Calculated properties

ordered Sn0.25Ge0.75Te (Pm-3m) by r²SCAN => highest Γ-point phonon frequency of the simulation cell 112.5 1/cm
LaScO2 (R-3m) by r²SCAN => calculated electronic band gap 0.0 eV
Ti3W2V (P4/mmm) by r²SCAN (remark: not the ground state; doubtful) => N(E) within ~0.2 eV of E_F 1.795 states/eV per atom
AuInPd2 (P4/mmm) by LDA (remark: doubtful: it includes the strain energy of another functional's geometry) => heat of formation -0.4 eV per atom
ordered Ba0.8Ca0.2Te (I4/mmm) by HSE06 => a-axis lattice constant 4.914 angstrom, length of lattice vector c 34.52 angstrom, volumetric mass density 4.890 g/cm³, nearest-neighbor distance averaged over all atoms 3.377 angstrom, minimum first-shell coordination distance d_min of Te 3.259 angstrom, longest center-to-vertex distance in the Te coordination polyhedron 3.580 angstrom
ScAl2N3 (I-4m2) by GGA-PBEsol => heat of formation -1.5 eV per atom
wurtzite-derived Zn2PN3, +2% biaxial strain in the (010) plane, other dimensions held by GGA-PBEsol => strain energy 11.29 meV per atom, mean biaxial stress (tension positive) 8.347 GPa
KYRuH6 (F-43m) by HSE06 => calculated electronic band gap 3.7 eV
TiIrCu2 (P4/mmm) by r²SCAN => heat of formation -0.3 eV per atom
Ba2PbF6 (Immm) by r2SCAN+SOC => average electron effective mass 1.42 m0
BaBiO2Cl (I4mm) by HSE06 => calculated minimum vertical band gap 3.627 eV [observed: BaBiO2Cl (Cmcm): band gap 3.71 eV (powder, UV-vis diffuse reflectance)]
MoAgNi2 (Pmm2) by revTPSS => volume per atom 13 Å³/atom
LaGa2AlSb4 (C2/m), on the lattice of InGa2AlSb4 by HSE06 => calculated electronic band gap 0.0 eV
ordered Cd0.6Zn0.2Hg0.2Se0.6Te0.4 (Cm) by r²SCAN => m_h* (harmonic average over directions) 0.424 m0, highest Γ-point phonon frequency of the simulation cell 199.4 1/cm, ΔH_mix relative to Cd3Zn2Se3Te2 (Cm) and Cd3Hg2Se3Te2 (Cm) -1.006 meV per atom
Zn3S2Te (P3m1), -1.5% biaxial strain in the (0001) plane, other dimensions held by PBEsol0 => calculated minimum vertical band gap 1.843 eV
Au2Pd3In (P-6m2) by r²SCAN => volume per atom 17 Å³/atom